Simulation summary

| crystal | space group | system | functional | result | lab value |
|---|---|---|---|---|---|
| half-Heusler LiCdAs | - | - | DFT (PBE) | lattice constant a 6.329 Å; density 5.089 g/cm³; mean distance to the nearest neighbour 2.741 Å; mean distance from Cd to its 4 nearest neighbours 2.741 Å | - |
| CdZnO2 | R3m | - | DFT (PBEsol) | lattice constant a 3.359 Å; lattice constant c 17.01 Å; density 6.289 g/cm³; mean distance to the nearest neighbour 2.015 Å; shortest distance between two atoms 1.935 Å | - |
| ordered In0.5GaAl0.5O3 | Cm | Cd_Ga center (site 1 of 2), 1 in every 6 substituted | DFT (PBEsol) | lattice constant a 12.55 Å; lattice constant b 3.129 Å; lattice constant c 5.932 Å; mean distance from the doped site to its 4 nearest neighbours 2.105 Å; change in volume per atom 2.622 % | - |
| C1 Hf1 N1 Zr1 | R3m | Pb_Zr center, with 25% lead | DFT (PBEsol) | lattice constant a 3.292 Å; lattice constant c 16.13 Å; mean distance from the doped site to its 6 nearest neighbours 2.463 Å; change in volume per atom 4.748 % | - |
| PbSiO3 (lead metasilicate) | Pm-3m | - | DFT (PBE) | lattice constant a 3.743 Å | - |
| N1 Zr2 | P42/mnm | - | DFT (PBEsol) | lattice constant a 5.369 Å; lattice constant c 3.273 Å; density 6.915 g/cm³; mean distance to the nearest neighbour 2.249 Å; shortest distance between two atoms 2.249 Å | - |
| H1 Li4 P1 | I41/a | - | r2SCAN meta-GGA | lattice constant a 5.311 Å; lattice constant c 12.11 Å; density 1.162 g/cm³; mean distance to the nearest neighbour 1.995 Å; shortest distance between two atoms 1.905 Å | - |
| Ga3Al2As4Sb | Cm | Cd substituting for Ga (site 1 of 3), 1 in 9 | DFT (PBE) | lattice constant a 7.158 Å; lattice constant b 4.137 Å; lattice constant c 17.11 Å; mean distance from the doped site to its 4 nearest neighbours 2.627 Å; change in volume per atom 0.627 % | - |
| WTaS4 | P-6m2 | P substituting for S (next to 3 Ta), 1 in 16 | rev-vdW-DF2 | lattice constant a 3.247 Å; lattice constant c 12.27 Å; mean distance from the doped site to its 3 nearest neighbours 2.461 Å; change in volume per atom 0.090 % | - |
| ordered Ga0.4Al0.6As0.6Sb0.4 | Cm | - | DFT (PBEsol) | lattice constant a 7.184 Å; lattice constant b 4.152 Å; lattice constant c 17.09 Å | - |
| Co2 Pd1 Pt1 Si2 | P-4m2 | Cu_Co center (site 2 of 2), with 25% copper | DFT (PBE) | lattice constant a 3.924 Å; lattice constant c 5.490 Å; mean distance from the doped site to its 4 nearest neighbours 2.400 Å; change in volume per atom 1.592 % | - |
| Al2 In1 O6 Sc1 | P-3m1 | Zn_Al center, 1 in every 6 substituted | DFT (PBEsol) | lattice constant a 3.266 Å; lattice constant c 11.71 Å; mean distance from the doped site to its 5 nearest neighbours 2.005 Å; change in volume per atom 1.679 % | - |
| CsCl-type RbI | Pm-3m | Cs substituting for Rb, 1 in 16 | DFT (PBEsol) | lattice constant a 4.364 Å; mean distance from the doped site to its 8 nearest neighbours 3.820 Å; change in volume per atom 0.776 % | - |
| Fe5PtNi4 | P4/mmm | - | DFT (PBEsol) | lattice constant a 2.543 Å; lattice constant c 17.62 Å | - |
| Pb1 S1 Sn1 Te1 | R3m | Bi_Te center, 1 in every 7 substituted | DFT (PBE) | lattice constant a 4.382 Å; lattice constant c 21.58 Å; mean distance from the doped site to its 6 nearest neighbours 3.172 Å; change in volume per atom -2.002 % | - |
| rhombohedral bismuth | - | - | DFT (PBEsol) | lattice constant a 4.525 Å; lattice constant c 11.64 Å; density 10.08 g/cm³; mean distance to the nearest neighbour 3.081 Å; shortest distance between two atoms 3.081 Å | a = 4.546, c = 11.862 Å (diffraction), density 9.78 g/cm³ |
| zinc-blende HfC | F-43m | - | DFT (PBE) | lattice constant a 5.055 Å; density 9.794 g/cm³; mean distance to the nearest neighbour 2.189 Å; mean distance from Hf to its 4 nearest neighbours 2.189 Å | HfC (fcc, Fm-3m): density 12.67 g/cm³ |
| BaTiO3 | Amm2 | Cl substituting for O (next to 2 Ti), 16.7% Cl | DFT (PBE) | lattice constant a 4.400 Å; lattice constant b 5.791 Å; lattice constant c 5.801 Å; mean distance from the doped site to its 2 nearest neighbours 2.454 Å; change in volume per atom 10.28 % | - |
| Ag2 Na1 Nb1 Te4 | Fmm2 | - | DFT (PBEsol) | lattice constant a 9.446 Å; lattice constant b 9.459 Å; lattice constant c 11.76 Å; density 5.321 g/cm³; mean distance to the nearest neighbour 2.699 Å; mean distance from Nb to its 4 nearest neighbours 2.605 Å | - |
| Ge2 Sc2 Te5 | P-3m1 | P_Te center (next to 6 Ge), 1 in every 20 substituted | rev-vdW-DF2 | lattice constant a 4.124 Å; mean distance from the doped site to its 6 nearest neighbours 2.684 Å; change in volume per atom -2.518 % | - |
| ordered Mg0.5Zn0.5O | P3m1 | N_O center (site 4 of 6), with 5.56% nitrogen | DFT (PBEsol) | lattice constant a 3.263 Å; lattice constant c 15.46 Å; mean distance from the doped site to its 4 nearest neighbours 1.965 Å; change in volume per atom 0.116 % | - |
| Ge2 Pd1 Pt3 Si2 | Pm | As_Si center (next to 1 Pd and 5 Pt), with 12.5% arsenic | DFT (PBEsol) | lattice constant a 5.669 Å; lattice constant b 3.637 Å; lattice constant c 6.075 Å; mean distance from the doped site to its 6 nearest neighbours 2.600 Å; change in volume per atom 0.959 % | - |
| As2 Ca1 Co2 | I4/mmm | - | DFT (PBE) | lattice constant a 4.017 Å; lattice constant c 10.26 Å; density 6.173 g/cm³; mean distance to the nearest neighbour 2.496 Å; shortest distance between two atoms 2.330 Å | c = 10.273 Å (ThCr2Si2-type collapsed tetragonal, x-ray diffraction) |
| Ga1 Ge2 Sb1 Te5 | P3m1 | - | rev-vdW-DF2 | lattice constant a 4.200 Å; lattice constant c 16.66 Å | - |